Simulation summary

1. Hf2CN (space group No. 12), (010) facet, 8.1 Å film: rev-vdW-DF2 (remark: doubtful: it includes the strain energy of another functional's geometry) surface energy 3.68 J/m2
2. C15 YIr2 (space group No. 227), Ir-site Cu, 1 in 16: PBEsol density of states within about 0.4 eV of the Fermi level 0.688 states/eV per atom
3. ZrTi4N5 (space group C2/m), neutral Ti vacancy (site 1 of 2), 30-atom cell: r2SCAN+D3(BJ) density of states within about 0.4 eV of the Fermi level 0.297 states/eV per atom
4. CaTe2 (space group No. 205): PBE (remark: doubtful: it includes the strain energy of another functional's geometry) formation energy -1.02 eV/atom
5. YSc4N5 (space group No. 87): PBEsol (remark: without LO-TO splitting) highest zone-center phonon frequency 568 cm-1
6. NbCoPb (space group No. 216): PBEsol shear modulus (Hill average) 66.60 GPa, Young's modulus (Hill average) 175.5 GPa, elastic constant C11 288.9 GPa, elastic constant C12 95.88 GPa, elastic constant C44 51.77 GPa
7. Sn2Si2CGe3 (space group R3m), Bi substituting for Ge (site 1 of 3), 1 in 12: PBEsol density of states within about 0.4 eV of the Fermi level 0.166 states/eV per atom
8. Li5In4 (space group No. 164), (11-20) facet, 7.1 Å film: r2SCAN work function 3.99 eV
9. wurtzite CdS (space group P63mc), (11-20) surface, 8.3 Å film: r2SCAN electron affinity 4.09 eV; vs observed: CdS (P63mc): electron affinity 4.5 eV (approximate value)
10. ordered Ga0.875Al0.125As (space group No. 8): PBE lattice constant a 14.12 Å, lattice constant b 8.151 Å, lattice constant c 7.058 Å
11. ordered GaTe0.5Se0.5 (space group No. 187): PBE+D3(BJ) lattice constant a 3.940 Å, lattice constant c 16.20 Å
12. hessite (Ag2Te), (001) facet, 3.9 Å film: PET-OMat-S (machine-learned potential) surface energy 0.18 J/m2
13. SnPtSeS3, sheet: PBEsol hole mass (harmonic mean over directions) 0.462 m_e, energy of mixing from SnPtS4 and SnPtSe4 as such sheets 7.526 meV/atom
14. Cr2CGe MAX phase (space group No. 194), neutral H interstitial, 32-atom cell, from the pure elements: PBEsol formation energy 0.98 eV
15. In3Ga3As5Sb (space group No. 156), neutral As vacancy defect (site 2 of 5), 48-atom cell: HSE06 (remark: doubtful: a missing or small moment may come from starting with too little spin, or none) net spin moment of the cell 0.000 μB, largest spin moment on one atom 0.000 μB
16. ZrVC2 (space group No. 166), vanadium-site Ta, 1 in 7: SevenNet-0 (machine-learned potential) substitution energy -0.49 eV
17. MgZn2O3 (space group No. 8): PBE0 theoretical widest gap near the Fermi level 3.927 eV, theoretical gap between filled and empty levels 3.927 eV; vs observed: MgZn2O3 (alloy, P63mc): band gap 3.99 eV (film, optical transmission)
18. rock-salt ZrN (space group Fm-3m), B substituting for N, 1 in 27: SevenNet-l3i5 (machine-learned potential) substitution energy 1.62 eV
19. Pt3Rh5 (space group No. 139): PBE volume 14.6 Å³/atom
20. Ti3Ta2Si3 (space group No. 40), Si-site As (site 3 of 3), 1 in 12: SevenNet-0 (machine-learned potential) substitution energy -0.05 eV
21. YSc2N3 (space group No. 63): PBE0 theoretical widest gap near the Fermi level 1.702 eV, theoretical gap between filled and empty levels 1.702 eV
22. ordered Sn0.5Ge0.5Te (space group No. 8), Sn-site In, 1 in 9: PET-OMAD-S (machine-learned potential) (remark: doubtful: the cells may differ in a second way, such as a distortion that only some of them made, so their differences needn't come from the stated change) substitution energy -0.01 eV
23. Ga4PAs3 (space group R3m), (11-20) surface, 10.1 Å film: PBEsol ionization energy 4.95 eV
24. PtPdF8 (space group No. 5), (100) facet, 6.7 Å film: PBE ionization energy 8.65 eV